Calculated properties

[HSE06@PBE] Sr3GeSe in P3m1, No. 156: calculated minimum direct energy gap = 1.169 eV
[PBE0] CoSbS in P2_13, No. 198, -1.5% [001] uniaxial strain, lateral dimensions fixed (remark: doubtful: the step to a band edge, which was taken from another method's bands, may not hold here): calculated minimum direct energy gap = 2.209 eV [measured: unstrained CoSbS (pararammelsbergite type, Pbca): band gap = 0.5 eV (thermal gap, from data above 600 K, resistivity vs temperature)]
[r2SCAN] Nb4CN3 in P3m1, No. 156, P3m1 ordering, 25% unlike pairs: ρ = 7.990 g/cc, avg. NN distance rNN = 2.197 Å, unit-cell parameter a = 3.117 Å, c lattice constant = 21.03 Å
[PBE] Sn5STe4 in I4/mmm, No. 139: unit-cell parameter a = 4.466 Å, c lattice constant = 31.50 Å, ρ = 6.006 g/cc, avg. NN distance rNN = 3.066 Å, minimum first-shell distance around Te = 3.136 Å, longest Te–X distance (X = first-shell neighbor) = 3.350 Å
[PET-MAD-S 1.6 (machine-learned potential)] CsWN2F in P4/mmm, No. 123 (remark: without LO-TO splitting): highest Γ-point phonon frequency = 490 1/cm
[HSE06] TiO2 in P2_1/c, No. 14, at the lattice parameters of HfO2 (remark: doubtful: a control may not isolate what it is meant to, or may not be quite as described): calculated electronic band gap = 4.11 eV [measured: unstrained TiO2 (anatase, I41/amd): band gap = 3.2 eV]
[r2SCAN] Ba3TaTi2O9 in P4/mmm, No. 123, [100] axis strained uniaxially by -4.5% (remark: doubtful): near-Fermi-level density of states (DOS, window half-width ≈ 0.4 eV) = 0.165 states/eV per atom, spin polarization ratio near the Fermi energy = 38.26 %
[PBE+SOC] Sc in Fm-3m: C44 = 35.59 GPa, polycrystalline Poisson's ratio ν (Hill average) = 0.315, polycrystalline longitudinal elastic wave velocity vl = 5.233 km s⁻¹, transverse sound velocity vt of the polycrystalline aggregate = 2.719 km s⁻¹, θD^el = 311.1 K [measured: Sc (P63/mmc): longitudinal speed of sound = 5.57 km/s (polycrystal, transducer transit time), transverse speed of sound = 3.07 km/s, Debye temperature = 355 K (from elastic constants, from measured room-temperature elastic constants); Sc (hcp, α, P63/mmc): Poisson's ratio = 0.279 (298 K)]
[PBE+D3(BJ)] 1T-VTe2: near-Fermi-level density of states (DOS, window half-width ≈ 0.2 eV) = 0.671 states/eV per atom, ⟨vF⟩ = 3.225 10⁵ m/s, spin polarization ratio near the Fermi energy = 4.02 %, largest single-site spin moment (m_max) = 0.770 μ_B, free-carrier plasma energy averaged over all directions = 3.065 eV, ab-plane unscreened plasma frequency = 3.488 eV
[LDA] MoSSe in P-3m1 (remark: doubtful: it includes the strain energy of another functional's geometry): relative energy E_rel (reference: P-6m2 ordering) = -2.726 meV per atom
[LDA] Zr4CN in P2/c, No. 13: calculated electronic band gap = 0.00 eV
[PBE] MgZnO2 in P3m1: ΔHf = -2.05 eV/atom